Simulation summary

## β-V2O5, -1.2% strain applied along the [100] axis
HSE06+D3(BJ) results
calculated minimum direct band gap: 3.290 eV
total energy per atom referenced to zero strain: 0.848 meV atom⁻¹
uniaxial stress (tension positive): -2.103 GPa
measured: unstrained V2O5 (Pmmn): smallest direct gap 2.3 eV (powder, diffuse reflectance)

## Y2LaNi intermetallic [#99]
GGA-PBEsol results
volume: 26.1 A^3/atom

## Cu4P (copper phosphide) [#87]
LDA results
formation enthalpy: 0.00 eV/atom

## BeZnPb2As4 (beryllium zinc lead arsenide) [#121]
r²SCAN results
formation enthalpy: -0.12 eV/atom

## LaAgSe2 [P2/m]
r²SCAN results
electron effective mass m*: 0.73 m₀

## Rh4SiP [#166]
r²SCAN results
formation enthalpy: -0.81 eV/atom

## Nb2W3Mo4 [P-3m1]
PET-MAD-S 1.6 (machine-learned potential) results
remark: without LO-TO splitting
highest optical phonon frequency at Γ: 220 1/cm

## YSH [#194], +2% (11-20) biaxial strain
vdW-DF-cx results
calculated energy band gap: 1.90 eV

## ZrNbCu2Si4 (zirconium niobium copper silicide) [#99]
GGA-PBEsol results
volume: 14.4 A^3/atom

## GaBAs2 [#115], at p = 9 GPa
GGA-PBEsol results
volume: 16.5 A^3/atom

## ordered ZnSe0.4Te0.6 [#160]
GGA-PBEsol results
electron effective mass m*: 0.08 m₀

## BiCuSeO [#129], at p = 12 GPa
M05-2X results
calculated energy band gap: 4.43 eV
measured: BiCuSeO (P4/nmm) at ambient pressure: band gap 0.82 eV (powder, infrared diffuse reflectance)

## PdPbS4 [C2/m], on the lattice of PdSnS4
r2SCAN+D3(BJ) results
remark: without LO-TO splitting
highest optical phonon frequency at Γ: 334 1/cm

## Ba3PtAu2As3 (barium platinum gold arsenide) [#155]
r2SCAN+D3(BJ) results
DOS near EF (about ±0.4 eV): 0.233 states/eV per atom
alloy formation enthalpy from the P-6m2 parent compounds BaAuAs and BaPtAs: -10.57 meV atom⁻¹

## LaAuO (lanthanum gold oxide) [#129]
vdW-DF results
formation enthalpy: -2.40 eV/atom

## SrCaPtAg [C2]
HSE06 results
DOS near EF (about ±0.4 eV): 0.356 states/eV per atom

## ReWSe3Te [P3m1]
rVV10 results
elastic tensor component C33: 54.00 GPa
elastic tensor component C44: 13.27 GPa
Poisson's ratio (Hill): 0.254

## PtNi7 intermetallic [#225]
PET-OMat-S (machine-learned potential) results
lowest optical phonon frequency at Γ (imaginary shown as negative): 109.5 1/cm

## ordered ScNi4Al0.5In0.5 [#71]
optB86b-vdW results
DOS near EF (about ±0.4 eV): 0.754 states/eV per atom

## ZnGa2O4 spinel, [110] axis strained by +3%, remaining dimensions unchanged
GFN1-xTB (tight binding) results
total energy per atom referenced to zero strain: 4.498 meV atom⁻¹
uniaxial stress (tension positive): 3.928 GPa

## ordered Cd0.2Hg0.4Zn0.4Se [#160]
GGA-PBEsol results
lowest optical phonon frequency at Γ (imaginary shown as negative): 18.78 1/cm

## MnTe2 (manganese telluride) [#194]
vdW-DF2 results
remark: not the ground state
lowest optical phonon frequency at Γ (imaginary shown as negative): 17.49 1/cm

## MgHg2STe2 [P3m1]
r²SCAN results
remark: doubtful: the gap is so narrow that the bands may be inverted
electron effective mass m*: 0.04 m₀

## SrRuP [P4/nmm]
LDA+SOC results
DOS near EF (about ±0.2 eV): 0.554 states/eV per atom